Computed values

[SevenNet-0 (machine-learned potential)] P2TeSe (R-3m): atomic volume = 21.4 Å^3/atom
[PBEsol+D3(BJ)] CdHgZnSe3 (P3m1): formation energy per atom = -0.39 eV/atom
[SevenNet-0 (machine-learned potential)] PtNiCu2 (C2/m): atomic volume = 12.7 Å^3/atom
[TASK] PbMgSe2 (P3m1): calculated bandgap energy = 2.26 eV
[GGA-PBEsol] face-centered cubic Pt: bulk elastic modulus = 293 GPa; vs experiment: bulk modulus 277 GPa (equation of state from compression to 100 GPa)
[MACE-MPA-0 (machine-learned potential)] CdZn2O3 (P3m1), +2% biaxial strain in the (0001) plane, other dimensions held: total energy per atom referenced to zero strain = 7.831 meV/atom, average in-plane normal stress (+ tensile, − compressive) = 4.380 GPa
[PET-MAD-S 1.6 (machine-learned potential)] PdLiAl4 (R-3m), at 7.5 GPa: atomic volume = 16.0 Å^3/atom
[GGA-PBEsol] Al3PAs2 (P3m1): single-crystal elastic constant C13 = 40.66 GPa, single-crystal elastic constant C33 = 149.1 GPa, single-crystal elastic constant C44 = 36.55 GPa, VRH Poisson's ratio = 0.271, theoretical Vickers hardness (Hv, empirical model) = 6.274 GPa, longitudinal sound velocity vl (polycrystalline) = 6.339 km s⁻¹
[PET-OMat-S (machine-learned potential)] InAlTe3 (P6_3/mmc): Voigt–Reuss–Hill shear modulus = 6.15 GPa, Young's modulus (Voigt–Reuss–Hill average) = 17.55 GPa, single-crystal elastic constant C11 = 47.44 GPa, single-crystal elastic constant C12 = 45.41 GPa, single-crystal elastic constant C13 = 26.89 GPa, single-crystal elastic constant C33 = 70.08 GPa
[GGA-PBE] SiO2 (C2), -2% biaxial strain in the (001) plane: atomic volume = 17.1 Å^3/atom; vs experiment: unstrained SiO2 (P3121): volume 12.62 Å³/atom (diffraction)
[PBEsol+SOC] InAl (Pm-3m): mean density of states in a window of roughly ±0.2 eV centred on EF = 0.452 states/eV per atom
[SevenNet-0 (machine-learned potential)] pyrite-type PdS2 (Pa-3) (remark: doubtful: the cell is unstable against strain in DFT): bulk elastic modulus = 96 GPa